First-principles data

TiW2Re (Immm) | DFT-PBEsol | formation enthalpy -0.22 eV atom⁻¹
Fe6AlGe (P4/mmm) | DFT-r2SCAN | formation enthalpy -0.13 eV atom⁻¹
Sr4CdO5 (I4/m) | DFT-r2SCAN | formation enthalpy -2.62 eV atom⁻¹
Ta3Ge (P42/n) | DFT-PBEsol | formation enthalpy -0.32 eV atom⁻¹
Sr2PdCu (P21/m) | r2SCAN+rVV10 | formation enthalpy -0.33 eV atom⁻¹
Li5Cu4P6 (Immm) | DFT-r2SCAN | formation enthalpy -0.52 eV atom⁻¹
Sc2GaTe (P63/mmc) | DFT-r2SCAN | formation enthalpy -0.93 eV atom⁻¹
CoSn (P6/mmm) | r2SCAN+rVV10 | formation enthalpy 0.03 eV atom⁻¹; vs observed: formation enthalpy -7 kcal/mol, or -0.152 eV/atom (298 K)
SmGa2 (P6/mmm) | DFT-r2SCAN | formation enthalpy -0.81 eV atom⁻¹; vs observed: formation enthalpy -221.1 kJ/mol (high-temperature direct synthesis calorimetry)
SrGe2 (Pnma) | r2SCAN+rVV10 | formation enthalpy -0.57 eV atom⁻¹
half-Heusler HfCoBi | r2SCAN+rVV10 | formation enthalpy -0.34 eV atom⁻¹
Cs2LiSbCl6 (Fm-3m) | r2SCAN+rVV10 | formation enthalpy -1.86 eV atom⁻¹
Mg (P4132) | r2SCAN+rVV10 | formation enthalpy 0.04 eV atom⁻¹
CuPt-ordered In0.5Ga0.5P | r2SCAN+rVV10 | formation enthalpy -0.39 eV atom⁻¹
spinel ZnCr2S4 | DFT-r2SCAN | formation enthalpy -1.07 eV atom⁻¹
La3Pt4Al4 (Immm) | DFT-r2SCAN | formation enthalpy -1.19 eV atom⁻¹
luzonite-type In0.25Ga0.75P | DFT-r2SCAN | formation enthalpy -0.46 eV atom⁻¹
Zr16O31 (P1), NSP calculation | DFT-r2SCAN | formation enthalpy -3.68 eV atom⁻¹
Ag8Ga7BTe8S8 (P1) | HSEsol | formation enthalpy -0.42 eV atom⁻¹
LuGa11Al4P16 (I-42m) | r2SCANh | formation enthalpy -0.62 eV atom⁻¹
ordered Ga0.2Al0.8Sb (Imm2) | r2SCAN+rVV10 | formation enthalpy -0.23 eV atom⁻¹
Cu16MgFe7Sn8Se32 (I-42m) | DFT-r2SCAN | formation enthalpy -0.39 eV atom⁻¹
CaMg2Cu2 (Cmmm) | DFT-r2SCAN | formation enthalpy -0.09 eV atom⁻¹
Pd4Ag4Au (I4/mmm) | DFT-r2SCAN | formation enthalpy -0.09 eV atom⁻¹